First-principles data

Crystal & Space group & System & experiment & Method & Remark & Highest optical phonon frequency at Γ [cm⁻¹] \\
\hline
CaO2 (calcium peroxide) & C2/c & - & - & DFT-PBEsol & without LO-TO splitting & 888 \\
Ta2MoSi2 & P4/mbm & - & - & PET-OMAD-S (machine-learned potential) & without LO-TO splitting & 479 \\
1T-hafnium disulfide & P-3m1 & - & highest zone-centre phonon = 337.4 cm⁻¹ (1T, single crystal, 300 K, Raman scattering) & rVV10 & without LO-TO splitting & 322 \\
CaRh4P3 & P4/mmm & - & - & PET-MAD-S 1.6 (machine-learned potential) & without LO-TO splitting & 385 \\
Ba4AsI5 & C2/m & - & - & hybrid DFT (HSE06) & without LO-TO splitting & 130 \\
Ba2CN2BrI & Cm & at 6 GPa & - & DFT (r2SCAN) & without LO-TO splitting & 2056 \\
CeC2 (cerium dicarbide) & I4/mmm & - & - & DFT-PBEsol & without LO-TO splitting & 1537 \\
MgScCu3Ag & R3m & - & - & PET-OMAD-S (machine-learned potential) & without LO-TO splitting & 294 \\
BaW2S6 & C2/m & - & - & DFT (r2SCAN) & without LO-TO splitting & 423 \\
CMn2 & P-3m1 & - & - & hybrid DFT (HSE06) & without LO-TO splitting & 559 \\
CaPtSiGe2 & I4mm & -1.2% biaxial strain in the (110) plane & - & PET-OMat-S (machine-learned potential) & without LO-TO splitting & 387 \\
InVO4 & I41/a & on the lattice of ScVO4 & unstrained InVO4 (Cmcm): highest zone-centre phonon = 918 cm⁻¹ (Raman) & PET-MAD-S 1.6 (machine-learned potential) & without LO-TO splitting & 850 \\
SrCoO6I & P312 & - & - & SevenNet-l3i5 (machine-learned potential) & without LO-TO splitting & 630 \\
SrTe2 & C2/c & - & - & DFT-PBEsol & without LO-TO splitting & 152 \\
BeCdSeTe & Pmm2 & +0.5% biaxial strain in the (100) plane & - & PET-MAD-S 1.6 (machine-learned potential) & without LO-TO splitting & 458 \\
V2Ni2PtPd & Pmm2 & - & - & DFT (r2SCAN) & without LO-TO splitting & 272 \\
NaO2Cl & C2/c & +0.5% uniaxial strain along [001] & - & DFT-PBEsol & without LO-TO splitting & 835 \\
VPd5 & Cmmm & - & - & hybrid DFT (HSE06) & without LO-TO splitting & 218 \\
BaAu2GaGe & I-4m2 & -0.75% biaxial strain in the (110) plane & - & DFT-PBEsol & without LO-TO splitting & 176 \\
CdZn3Se4 & Pm & on the lattice of MgZn3Se4 & - & DFT (r2SCAN) & without LO-TO splitting & 233 \\
NaCa2AsO & P4/mmm & - & - & DFT (LDA) & without LO-TO splitting & 478 \\
KFeO6Cl & P312 & - & - & DFT-PBEsol & without LO-TO splitting & 785 \\
Hf2SnSSe5 & P3m1 & +1.6% uniaxial strain along [11-20] & - & PET-OMAD-S+D3(BJ) (machine-learned potential) & without LO-TO splitting & 291 \\
TiPt4Al & Cmmm & +3% biaxial strain in the (001) plane & - & EAM (force field) & doubtful: it relaxed to a cell whose proportions differ from the given one's by over 8%; without LO-TO splitting & 296 \\